Calculated properties

| Compound | Symmetry | Case | Theory | Remark | Result | measured |
|---|---|---|---|---|---|---|
| Hf4CuZn3 | P4/mmm | (110) surface, 9.1 Å film | PBEsol | - | E_vac − E_F 4.27 eV | - |
| Co3Zn2Ge2 | - | thin (0001)-oriented layer, about 13 Å thick (on the ordered crystal's own axes) | PBEsol | - | lattice parameter along the a axis 3.960 Å; mean nearest-neighbor separation 2.383 Å; z_max − z_min of the atomic positions 11.30 Å | - |
| KO2Cl | Cmcm | bromine atom occupying a chlorine lattice site, 1 in 8 | r²SCAN0 | - | calculated largest gap near E_F 4.781 eV; calculated E_gap (HOMO-LUMO) 4.781 eV | - |
| GdCd3 | P63/mmc | (10-10) surface, 11.4 Å film | PBEsol | doubtful | density of electronic states g(E) within roughly 0.2 eV on either side of the Fermi level 1.129 states/eV per atom | - |
| Zr3S4Se2 | P-3m1 | tellurium atom occupying a selenium lattice site, 1 in 14 | EV93 | - | calculated largest gap near E_F 0.581 eV; calculated E_gap (HOMO-LUMO) 0.581 eV | - |
| WRuCu2Al6 | C2 | iron atom occupying a copper lattice site (14-fold site), 1 in 6 | r2SCAN | - | density of electronic states g(E) within roughly 0.4 eV on either side of the Fermi level 0.477 states/eV per atom | - |
| CsKPdH2 | I4mm | (110) surface, 9.0 Å film | HSE06 | - | E_vac − E_CBM 1.41 eV | - |
| Sr4RhAg | C2/c | (010) surface, 14.4 Å film | N12 | - | E_vac − E_F 2.31 eV | - |
| AuTeH | P-1 | neutral hydrogen vacancy defect, 36-atom cell | r²SCAN+D3(BJ) | - | density of electronic states g(E) within roughly 0.4 eV on either side of the Fermi level 0.149 states/eV per atom | - |
| MgCu2Se2 | R-3m | (11-20) surface, 11.7 Å film | r²SCAN+D3(BJ)-ATM | - | surface formation energy 0.67 J m⁻² | - |
| FeNi2 | P-62m | - | PBEsol | - | density of electronic states g(E) within roughly 0.4 eV on either side of the Fermi level 1.011 states/eV per atom; spin polarization near E_F -37.77 %; maximum site-projected spin moment 2.652 μ_B | - |
| VMnGa | I4mm | neutral vanadium vacancy defect, 27-atom cell, from the pure elements | PBEsol | - | energy of formation 1.75 eV | - |
| rutile ruthenium oxide | - | zirconium atom occupying a ruthenium lattice site, 12.5% Zr | MS-B86bl | - | density of electronic states g(E) within roughly 0.4 eV on either side of the Fermi level 0.572 states/eV per atom | - |
| Li2PbGeSe4 | I-42m | (100) surface, 3.4 Å film | HSE06 | - | calculated electronic band gap 2.48 eV | - |
| W3VS4Se4 | P3m1 | - | HSE06+D3(BJ) | - | density of electronic states g(E) within roughly 0.4 eV on either side of the Fermi level 0.042 states/eV per atom; spin polarization near E_F 20.20 %; maximum site-projected spin moment 1.131 μ_B | - |
| UVC2 | Pnma | - | PBEsol | - | mean atomic volume 11.6 Å³ per atom | - |
| ordered In0.5Ga0.5N | Cm | carbon atom occupying a nitrogen lattice site (site 8 of 8), 1 in 16 | r2SCAN | - | calculated largest gap near E_F 0.717 eV; calculated E_gap (HOMO-LUMO) 0.000 eV | In0.5Ga0.5N (alloy, wurtzite, P63mc): band gap 1.75 eV (film, 295 K, optical absorption) |
| BaLa2O2 | I4/mmm | - | MACE-MPA-0 (machine-learned potential) | - | mean atomic volume 33.6 Å³ per atom | - |
| Rh3NiGa2 | P-3m1 | (11-20) surface, 6.3 Å film | r2SCAN | - | surface formation energy 1.86 J m⁻² | - |
| Mn5Fe | - | thin (010)-oriented layer, about 11 Å thick, with V for the outermost Mn | LDA | - | density of electronic states g(E) within roughly 0.2 eV on either side of the Fermi level 1.433 states/eV per atom; maximum site-projected spin moment 0.000 μ_B | - |
| ZrNb2MoN4 | P3m1 | neutral zirconium vacancy defect, 32-atom cell | r2SCAN | - | density of electronic states g(E) within roughly 0.4 eV on either side of the Fermi level 0.228 states/eV per atom | - |
| LaPt2Ag3 | P6/mmm | - | HSE06 | - | density of electronic states g(E) within roughly 0.4 eV on either side of the Fermi level 0.291 states/eV per atom | - |
| CeTeCl | P4/nmm | - | PBEsol | - | E_f -1.76 eV per atom | - |
| Hf4InSn | P4/mcc | tantalum atom occupying a hafnium lattice site, 1 in 16 | PBEsol | - | substitution energy 0.62 eV | - |
| Hf3TaNi2 | Fmm2 | (110) surface, 4.4 Å film | BEEF-vdW | - | density of electronic states g(E) within roughly 0.2 eV on either side of the Fermi level 1.351 states/eV per atom | - |
| Pt3NiO8 | R-3m | - | vdW-DF2 | doubtful: it includes the strain energy of another functional's geometry | E_f -0.66 eV per atom | - |
| CoNiCu2 | P-6m2 | Fe substituting for Ni, 1 in 9 | r2SCAN | - | density of electronic states g(E) within roughly 0.4 eV on either side of the Fermi level 0.708 states/eV per atom; spin polarization near E_F -46.23 %; maximum site-projected spin moment 3.167 μ_B | - |
| SrCo2Ga2 | I4/mmm | - | r2SCAN | - | lattice parameter along the a axis 4.170 Å; c lattice constant 10.29 Å | - |
| ordered Ni3In0.5Ga0.5 | P4/mmm | neutral gallium-on-indium antisite defect, 32-atom cell, from the pure elements | PBEsol | - | energy of formation -0.87 eV | - |
| ScAl2 | P63/mmc | tantalum atom occupying a scandium lattice site, 1 in 12 | r²SCAN+SOC | - | density of electronic states g(E) within roughly 0.4 eV on either side of the Fermi level 0.505 states/eV per atom | - |
| HfTiMo2N4 | C2/m | (010) surface, 4.3 Å film | PBEsol+DMFT | - | calculated electronic band gap 0.00 eV | - |
| BaIr2GaSn | P4/nmm | (100) surface, 6.6 Å film | MACE-MPA-0 (machine-learned potential) | - | surface formation energy 0.89 J m⁻² | - |